DFT results

Formula; Symmetry; Functional; Result; lab value
orthorhombic IrSi; -; vdW-DF-cx; "lattice constant a 5.542 Å; lattice constant b 3.255 Å; lattice constant c 6.266 Å"; a = 5.558, b = 3.211, c = 6.273 Å (diffraction, on the paper's own axes)
Na2MnGe2Se6; I4/mcm, #140; GGA-PBE; "lattice constant a 7.967 Å; lattice constant c 19.173 Å"; a = 7.772, c = 19.077 Å (153 K, diffraction)
C15 TaCo2; -; GGA-PBE; lattice constant a 6.726 Å; a = 6.752 Å (C15)
Bi2CdS4; C2/m, #12; r2SCAN+rVV10; "lattice constant a 13.032 Å; lattice constant b 3.976 Å; lattice constant c 14.695 Å; cell angle β 116.31 degrees"; a = 13.12, b = 3.986, c = 14.623 Å (single crystal, 296.2 K, single-crystal X-ray diffraction, on the paper's own axes)
NiSO4; Cmcm, #63; vdW-DF3-opt2; "lattice constant a 5.183 Å; lattice constant b 7.828 Å; lattice constant c 6.260 Å"; a = 5.155, b = 7.842, c = 6.338 Å (diffraction, on the paper's own axes)
kesterite-type Cu2ZnGeSe4; -; AM05; "lattice constant a 5.579 Å; lattice constant c 11.081 Å"; a = 5.61 Å (X-ray diffraction)
Mo5Ge3; P63/mcm; HSE; "lattice constant a 7.400 Å; lattice constant c 5.084 Å"; -
Na2In2GeSe6; Cc, #9; GGA-PBE; "lattice constant a 12.856 Å; lattice constant b 8.407 Å; lattice constant c 13.097 Å; cell angle β 108.52 degrees"; -